Simulation summary

Within DFT (PBEsol), a 2D slab of NbTe$_2$ is found to have a density of states within about 0.2 eV of the Fermi level of 0.733 states/eV per atom. Within DFT (PBE), rhombohedral Co$_3$FeGeSi$_3$ in R3 is found to have a volume of 11.3 Å³ per atom. Ga3Al5N8 in P3m1 (P3m1 order with 12% unlike pairs) was studied in DFT (PBE) (remark: doubtful: it includes the strain energy of another functional's geometry), where its energy of formation equals -1.17 eV per atom. Cu3Ni in Pm-3m was studied in MACE-MPA-0 (machine-learned potential), where its volume equals 11.7 Å³ per atom. Within DFT (PBE), hexagonal AlB$_2$Sb$_3$ in P$\bar{6}$m2 is found to have a density of states within about 0.4 eV of the Fermi level of 0.329 states/eV per atom. tetragonal HfZr$_3$O$_8$ in P$\bar{4}$m2 was studied in SevenNet-0+D3(BJ) (machine-learned potential), where its energy of formation equals -3.46 eV per atom. Within DFT (PBEsol), trigonal In$_2$TlP$_3$ in P3m1 (+4.5% uniaxial deformation along [1$\bar{1}$00]) is found to have an energy relative to the unstrained cell of 12.87 meV/atom and a uniaxial stress, positive in tension of 3.624 GPa. trigonal Fe$_3$SSe$_2$ in P$\bar{3}$m1 was studied in DFT (PBE), where its volume equals 14.9 Å³ per atom. Ga2TeSe in P-3m1 (-2.4% uniaxial strain along [0001]) was studied in PBE+D3(BJ), where its energy relative to the unstrained cell equals 2.189 meV/atom and its uniaxial stress, positive in tension equals -1.015 GPa. VCo2PdSi2 in P21/m was studied in DFT (PBEsol), where its volume equals 11.9 Å³ per atom. Within DFT (PBEsol), tetragonal MgLiAs in P4/nmm is found to have a theoretical band gap of 0.00 eV. HfNb5N6 in P-6m2 was studied in DFT (PBE), where its density of states within about 0.4 eV of the Fermi level equals 0.240 states/eV per atom. Within DFT (PBEsol), orthorhombic Mo$_2$NbTi in Imm2 ((001) plane strained biaxially by +2.4%) is found to have a density of states within about 0.2 eV of the Fermi level of 0.948 states/eV per atom, an energy relative to the unstrained cell of 14.17 meV/atom and a mean in-plane stress, positive in tension of 5.632 GPa. Within r2SCAN meta-GGA, trigonal GaAlAs$_2$ in P$\bar{3}$m1 is found to have a density of states within about 0.2 eV of the Fermi level of 0.410 states/eV per atom. When Na2O (Fm-3m) is measured, the volume is 14.25 Å³/atom (diffraction). cubic Na$_2$O in Pn$\bar{3}$m was studied in DFT (PBE), where its volume equals 21.5 Å³ per atom. Within DFT (PBEsol), monoclinic WSnS$_5$ in C2 (+4.5% shear deformation between [010] and [100]) (remark: doubtful: the cells may differ in a second way, such as a distortion that only some of them made, so their differences needn't come from the stated change) is found to have a mean distance to the nearest neighbour of 2.289 Å, a shortest distance from Sn to its first shell of neighbours of 2.399 Å and a longest distance from Sn to its first shell of neighbours of 2.460 Å. Within MACE-MPA-0 (machine-learned potential), BaMgOS in R3m is found to have an elastic constant C11 of -124.9 GPa, an elastic constant C12 of 245.3 GPa, an elastic constant C13 of 32.31 GPa, an elastic constant C33 of 107.2 GPa and an elastic constant C44 of -3.71 GPa. tetragonal GaYN$_2$ in P$\bar{4}$m2 was studied in DFT (PBE) (remark: without LO-TO splitting), where its top optical phonon equals 583 cm⁻¹. Within DFT (PBE), orthorhombic Pd$_3$Co$_5$Si$_2$Ge$_2$ in Pmm2 (P = 3 GPa) is found to have a density of states within about 0.4 eV of the Fermi level of 0.774 states/eV per atom, a spin polarisation near the Fermi level of -17.60 % and a largest spin moment on one atom of 0.623 μB. Within PET-MAD-S 1.6+D3(BJ) (machine-learned potential), CdI2-type MgBr$_2$ ((0001) plane strained biaxially by -0.5%) (remark: without LO-TO splitting) is found to have a top optical phonon of 318 cm⁻¹. Experiment gives InPO4 (Cmcm) a volume of 11.75 Å³/atom (diffraction). Within DFT (PBE), orthorhombic InPO$_4$ in Cmmm is found to have a volume of 10.3 Å³ per atom. tetragonal GaInSe$_2$ in P4/mmm was studied in RPBE, where its lowest optical phonon at the zone centre (negative if imaginary) equals 49.02 cm⁻¹. Within PET-MAD-S 1.6+D3(BJ) (machine-learned potential), monoclinic BiCuCl$_4$ in C2/m is found to have a volume of 24.9 Å³ per atom. Within DFT (PBEsol), rhombohedral Co$_3$IrSi$_4$ in R3 is found to have a density of 8.830 g/cm³, a mean distance to the nearest neighbour of 2.326 Å, a lattice constant a of 6.342 Å, a lattice constant c of 7.796 Å and a mean distance from the Ir site to its 13 nearest neighbours of 2.598 Å.